DFT results

| crystal | space group | system | functional | remark | result | experiment |
|---|---|---|---|---|---|---|
| HfZr3C2N2 | Cm | S substituting for N (next to 1 Hf and 5 Zr), 12.5% S | DFT (PBE) | - | lattice constant a 10.98 Å; lattice constant b 3.311 Å; lattice constant c 5.737 Å; mean distance from the doped site to its 6 nearest neighbours 2.496 Å; change in volume per atom 2.808 % | - |
| rock-salt MgS | Fm-3m | As substituting for S, 1 in 16 | rSCAN | - | calculated widest gap near the Fermi level 2.714 eV; calculated gap between filled and empty levels 0.000 eV | - |
| α-Ti3C2Si | - | neutral vacant carbon site (Va_{C}), 48-atom cell | DFT-LDA | - | density of states within about 0.4 eV of the Fermi level 0.345 states/eV per atom | - |
| HfTeS2 | P21/m | sheet, 1 layer | r²SCAN+rVV10 | doubtful: it includes the strain energy of another functional's geometry | energy of formation -1.21 eV per atom | - |
| GaSe | P-6m2 | sheet, 3 layers | PBE+D3(BJ) | - | mean distance to the nearest neighbour 2.468 Å; height between the outermost atoms 20.71 Å; mean spacing of the layers 7.944 Å | - |
| tetragonal copper magnesium cadmium phosphide (Cu3Mg2CdP4) | P-42m, #111 | - | SevenNet-0 (machine-learned potential) | - | energy of formation -0.16 eV per atom | - |
| hexagonal La-Hg compound LaHg2 | P6/mmm, #191 | neutral interstitial boron atom (B_{i}), 36-atom cell, Hg-rich | PET-OMAD-S (machine-learned potential) | - | defect formation energy 1.99 eV | - |
| tetragonal barium strontium bismuth antimonide (BaSrBi5Sb) | P4/mmm, #123 | - | r2SCAN meta-GGA | doubtful: it includes the strain energy of another functional's geometry | energy of formation -0.47 eV per atom | - |
| rhombohedral GeSb2Se2Te2 | R3m, #160 | nanosheet, 1 layer | r²SCAN+rVV10 | doubtful | ionization potential 5.03 eV | - |
| ScGa2N3 | P3m1 | neutral Ga vacancy (site 2 of 4), 48-atom cell, from the pure elements | r2SCAN meta-GGA | doubtful | defect formation energy 6.83 eV | - |
| rhombohedral HfCaO2F2(11-20) | R3m, #160 | 7.3 Å film | DFT-LDA | - | surface energy 0.85 J/m² | - |
| orthorhombic La-Au compound LaAu2 | Imma, #74 | neutral vacant gold site (Va_{Au}), 24-atom cell, La-rich | revPBE | doubtful: it includes the strain energy of another functional's geometry | defect formation energy 0.07 eV | - |
| cubic nickel zinc germanide (Ni2ZnGe) | Fm-3m, #225 | neutral vacant germanium site (Va_{Ge}), 32-atom cell | DFT (PBEsol) | - | mean outward shift of the defect site's first shell of neighbours 0.055 Å; largest shift of a host atom 0.095 Å | - |
| monoclinic ordered TiNiGe0.25Si0.75 | Pm, #6 | - | DFT-LDA | doubtful: the average over energy may be far from the value at the Fermi level itself, and can even change the other way | density of states within about 0.4 eV of the Fermi level 0.503 states/eV per atom | - |
| orthorhombic barium bismuth antimonide (Ba2BiSb2) | Immm, #71 | - | DFT (PBEsol) | - | lattice constant a 4.778 Å; lattice constant b 7.501 Å; lattice constant c 9.987 Å; density 6.747 g/cm³; mean distance to the nearest neighbour 3.310 Å; shortest distance between two atoms 3.065 Å | a = 4.803, b = 7.688, c = 9.9 Å (293 K, diffraction, on the paper's own axes) |
| tetragonal Pb2SnCGe2(100) | I-4m2, #119 | 4.2 Å film | r²SCAN+SOC | doubtful: it includes the strain energy of another functional's geometry | surface energy 0.54 J/m² | - |
| cubic Al4AsN3 | P-43m, #215 | silicon dopant on a nitrogen site (Si_{N}), 1 in 12 | SCAN | - | calculated gap between filled and empty levels 0.000 eV | - |
| rhombohedral BiSbTe3 | R3m, #160 | nanosheet, 1 layer | r²SCAN+D3(BJ) | - | calculated smallest direct gap 1.187 eV | - |
| ScInN2 | P4/mmm | (110) surface, 9.2 Å film | DFT (PBE) | - | electron affinity 3.84 eV | - |
| monoclinic ordered InSe0.75S0.25 | C2/m, #12 | nanosheet, 1 layer | PBE+D3(BJ) | doubtful | ionization potential 6.12 eV | - |
| orthorhombic lanthanum manganese silicide (LaMnSi2) | Cmcm, #63 | (001) surface plane, 4.0 Å film | DFT (PBEsol) | - | net moment 0.85 μB per atom | - |
| Al2InGaTeSe3 | - | Sn substituting for Al (next to 1 Ga and 3 Se) in a sheet, 1 in 8 | DFT-LDA | doubtful | substitution energy 1.66 eV | - |
| monoclinic ordered Cd0.75Hg0.25S0.25Te0.75 | Pm, #6 | - | DFT (PBEsol) | - | lattice constant a 7.342 Å; lattice constant b 4.469 Å; lattice constant c 7.761 Å | - |
| hexagonal magnesium palladium oxide (Mg2Pd3O8) | P6_3mc, #186 | gold dopant on a palladium site (Au_{Pd}), 1 in 6 | DFT (PBEsol) | - | substitution energy 1.79 eV | - |